In experiments on Cu2O (Pn-3m), the volume is 12.97 Å³/atom (diffraction).
Task: estimate the PET-OMAD-S (machine-learned potential) result for cubic Cu₂O (Pn3̄m, No. 224).
Answer: atomic volume 13 Å³ per atom